First-principles data

Crystal, Space group, Case, observed, Theory, Remark, Ionization potential [eV]
In5P3As2, Cm, "(010) surface, 4.3 Å film", -, PBE, -, 5.28
B2O3, R-3c, "sheet, 1 layer", -, rev-vdW-DF2, -, 7.28
ordered Al0.75In0.25N(010) slab, Cm, slab thickness = 8.0 Å, -, SCAN, -, 5.57
InGaAlAs3(11-20) slab, P3m1, slab thickness = 6.2 Å, -, PBEsol+D3, -, 5.14
Al3BAs4(11-20) slab, R3m, slab thickness = 3.8 Å, -, HSE06, -, 5.86
GeO2, -, "(101)-cut slab, thickness ≈ 7 Å, Se substituted for the outermost O", -, PBE, -, 5.24
GeSiN2O(001) slab, P21, slab thickness = 14.4 Å, -, LDA, -, 6.84
orthorhombic MgGeN2, Pna21, "(100) surface, 11.0 Å film", -, LDA, -, 4.93
Sn2SiGe3, Imm2, "(100) surface, 8.3 Å film, hydrogen-capped", -, PBE+rVV10L, -, 4.41
rhombohedral GeSe, R3m, "sheet, 2 layers", "GeSe (orthorhombic (GeS-type, Pnma)): ionisation energy 5.47 eV (photoemission)", LDA, doubtful, 4.81
ordered MoS0.5Se1.5, Cm, "two-dimensional crystal, 1-layer slab", -, PBE+D3(BJ), doubtful, 5.25
Al3PAs2(010) slab, Imm2, slab thickness = 6.0 Å, -, LAK, -, 5.82
tetragonal SnO, -, "two-dimensional crystal, 1-layer slab", "SnO (P4/nmm): ionisation energy 4.65 eV (film, p-type, measured in air, photoelectron spectroscopy in air)", PBE+D3(BJ), -, 5.41
hexagonal-diamond Ge(11-20) slab, P63/mmc, "hydrogen-terminated film, 6.0 Å thick", -, PBEsol, -, 4.95
ordered AlP0.75As0.25(11-20) slab, R3m, slab thickness = 5.9 Å, -, PBE, -, 5.49
GeSiO4, P21/c, "(010) surface, 8.7 Å film", -, r2SCAN+D3(BJ)-ATM, -, 8.87